First-principles data

magnesium manganite (space group Fd-3m), in the unit cell of MgNi₂O₄; OFR2; density of states within about 0.4 eV of the Fermi level 0.701 states/eV per atom; spin polarisation near the Fermi level 57.45 %; largest spin moment on one atom 3.512 μB
Pt₇Ag₄ intermetallic (space group C2/m); OFR2; density of states within about 0.4 eV of the Fermi level 0.765 states/eV per atom
HfSi₃Se₈ (space group C2/m); r2SCAN; density of states within about 0.4 eV of the Fermi level 0.143 states/eV per atom
hexagonal copper(II) sulfide; AM05; density of states within about 0.4 eV of the Fermi level 0.331 states/eV per atom
PtAuAg₁₀ intermetallic (space group Cm), -0.8% uniaxial deformation along [010]; PBEsol; density of states within about 0.4 eV of the Fermi level 0.291 states/eV per atom; energy relative to the unstrained cell 0.491 meV/atom; uniaxial stress, positive in tension -1.306 GPa
dicobalt germanide (space group Pnma), FM; r2SCAN; density of states within about 0.4 eV of the Fermi level 0.766 states/eV per atom; spin polarisation near the Fermi level -44.57 %; largest spin moment on one atom 1.196 μB
V₂Sn₂S₅Se₃ (space group Pm); r2SCAN+D3(BJ); density of states within about 0.4 eV of the Fermi level 0.441 states/eV per atom; spin polarisation near the Fermi level 61.33 %; largest spin moment on one atom 1.255 μB
Mg₃Y₂CuAu intermetallic (space group C2), Amm2 atomic arrangement; HSE06; density of states within about 0.4 eV of the Fermi level 0.504 states/eV per atom
Hf2TiIrO8 (space group C2/m), -4.5% biaxial strain in the (001) plane, other dimensions held; PBEsol; density of states within about 0.4 eV of the Fermi level 0.401 states/eV per atom; spin polarisation near the Fermi level -25.01 %; largest spin moment on one atom 0.489 μB; energy relative to the unstrained cell 80.88 meV/atom; mean in-plane stress, positive in tension -24.18 GPa
HfZrTi₂Nb₄Ge₄ (space group Amm2); LDA; density of states within about 0.4 eV of the Fermi level 0.574 states/eV per atom
ScHf₃C₂Te₂ (space group P-3m1), P-3m1 ordering, 17% unlike pairs; PBEsol; density of states within about 0.4 eV of the Fermi level 0.324 states/eV per atom; energy relative to the P3m1 order 0.088 meV/atom
CaWO₃ (calcium tungsten oxide) (space group Imma); r2SCAN; density of states within about 0.4 eV of the Fermi level 0.437 states/eV per atom
GeIn4STe6 (space group P-3m1), -1% biaxial strain in the (0001) plane; MS0; density of states within about 0.4 eV of the Fermi level 0.286 states/eV per atom
Ga₂Al₆P₆BiSb (space group Cm), at 1 gigapascals; LDA (remark: doubtful: the average over energy may be far from the value at the Fermi level itself, and can even change the other way); density of states within about 0.4 eV of the Fermi level 0.112 states/eV per atom
TiCoNiAl intermetallic (space group F-43m); HSE06; density of states within about 0.4 eV of the Fermi level 0.164 states/eV per atom; spin polarisation near the Fermi level 99.74 %
VMo₂Si₃C₆ (space group P3m1); r2SCAN (remark: doubtful: the average over energy may be far from the value at the Fermi level itself, and can even change the other way); density of states within about 0.4 eV of the Fermi level 0.424 states/eV per atom
Fe₂Ir₃ intermetallic (space group C2/m), magnetic configuration: parallel; TM; density of states within about 0.4 eV of the Fermi level 1.022 states/eV per atom; spin polarisation near the Fermi level -2.33 %; largest spin moment on one atom 2.530 μB
HfMn2Hg3 (space group P4/mmm); LDA; density of states within about 0.4 eV of the Fermi level 0.727 states/eV per atom; largest spin moment on one atom 3.619 μB
NpCu₄Al₈ intermetallic (space group I4/mmm), biaxially strained by +4.5% in the (001) plane; r2SCAN; density of states within about 0.4 eV of the Fermi level 0.455 states/eV per atom; spin polarisation near the Fermi level 36.94 %; energy relative to the unstrained cell 44.12 meV/atom; mean in-plane stress, positive in tension 9.273 GPa
MgZr₂ScRu₂ intermetallic (space group P4mm); r2SCAN; density of states within about 0.4 eV of the Fermi level 0.610 states/eV per atom; energy relative to the I4mm order -8.336 meV/atom
Ag₂Ga₂STe₃ (space group Pm), P1 ordering, 50% unlike pairs; LDA; density of states within about 0.4 eV of the Fermi level 0.269 states/eV per atom
Sr₂LaMn₂O₇ (strontium lanthanum manganese oxide) (space group I4mm), ferromagnetic (110) planes stacked antiferromagnetically; PBEsol; density of states within about 0.4 eV of the Fermi level 0.152 states/eV per atom; largest spin moment on one atom 2.992 μB; energy relative to the ferromagnetic start 37.46 meV per Mn atom [experiment: Sr2LaMn2O7 (bilayer Ruddlesden-Popper, tetragonal, type-A AFM, I4/mmm): ordered moment 2.63 μB (for Mn, 20 K, single crystal neutron diffraction)]
Sc₆Cu₂ZnAg₃ intermetallic (space group I4mm); HSE06; density of states within about 0.4 eV of the Fermi level 0.589 states/eV per atom
ordered NiSi₁.₅Ge₀.₅ (space group Pn-3m); PBEsol; density of states within about 0.4 eV of the Fermi level 0.274 states/eV per atom